{"compound": "YScN₂", "space_group": "No. 12", "system": "under uniaxial strain of -1.5% in the [010] direction", "method": "r2SCAN", "volume [Å³/atom]": 13.0}
{"compound": "KYNb2O6", "space_group": "I-42m", "method": "PBEsol", "formation energy [eV/atom]": -2.76}
{"compound": "In3Ga2P2As3", "space_group": "Imm2", "system": "-1.2% biaxial strain in the (010) plane", "method": "HSE06", "computed smallest direct gap [eV]": 1.033, "energy relative to the unstrained cell [meV/atom]": 3.444, "mean in-plane stress, positive in tension [GPa]": -2.003}
{"compound": "Mg₂AgAlSe₄", "space_group": "No. 121", "method": "PBEsol", "lattice constant a [Å]": 5.942, "lattice constant c [Å]": 11.38, "density [g/cm³]": 4.129, "mean distance to the nearest neighbour [Å]": 2.469}
{"compound": "CsCl-type RhTi", "method": "LDA", "remark": "doubtful: the cell is unstable against strain in DFT", "elastic constant C11 [GPa]": 171.8, "elastic constant C12 [GPa]": 249.5, "elastic constant C44 [GPa]": 66.36}
{"compound": "Sc2Se", "space_group": "P63mc", "method": "PBEsol", "volume [Å³/atom]": 21.9}
{"compound": "TaV₂Ni₆Cd₃", "space_group": "No. 65", "method": "r2SCAN", "volume [Å³/atom]": 13.6}
{"compound": "B2 lanthanum antimonide", "method": "HSE06", "remark": "doubtful: it includes the strain energy of another functional's geometry", "formation energy [eV/atom]": -1.19, "experiment": "LaSb (Fm-3m): formation enthalpy = -261.1 kJ/mol (300 K, direct-reaction isoperibol calorimetry)"}
{"compound": "SrPt2Zn3", "space_group": "P6/mmm", "method": "r2SCAN", "volume [Å³/atom]": 18.4}
{"compound": "MoPO₅", "space_group": "No. 15", "system": "under 2 GPa", "method": "HSE06", "largest spin moment on one atom [μB]": 0.876}
{"compound": "CdTe", "space_group": "Pnma", "system": "on the lattice of HgTe", "method": "HSE06+D3(BJ)", "computed band gap [eV]": 1.69, "experiment": "unstrained CdTe (sphalerite, F-43m): band gap = 1.5 eV (at Γ)"}
{"compound": "Zn₃Hg₄STe₆", "space_group": "No. 160", "method": "r2SCAN", "volume [Å³/atom]": 31.1}
{"compound": "CsBaP", "space_group": "No. 216", "method": "SCAN", "computed band gap [eV]": 1.15}
{"compound": "orthorhombic tridymite (silica)", "space_group": "No. 20", "system": "under uniaxial strain of +1% in the [100] direction", "method": "non-SCC DFTB (tight binding)", "volume [Å³/atom]": 14.1, "experiment": "unstrained SiO2 (C2221): volume = 15.08 Å³/atom (diffraction)"}
{"compound": "MgCdZnHgS4", "space_group": "Pmm2", "method": "r2SCAN", "remark": "without LO-TO splitting", "highest zone-center phonon frequency [cm-1]": 371}
{"compound": "SbPS2Se2", "space_group": "P1", "method": "AFQMC", "cohesive energy [eV/atom]": 3.075}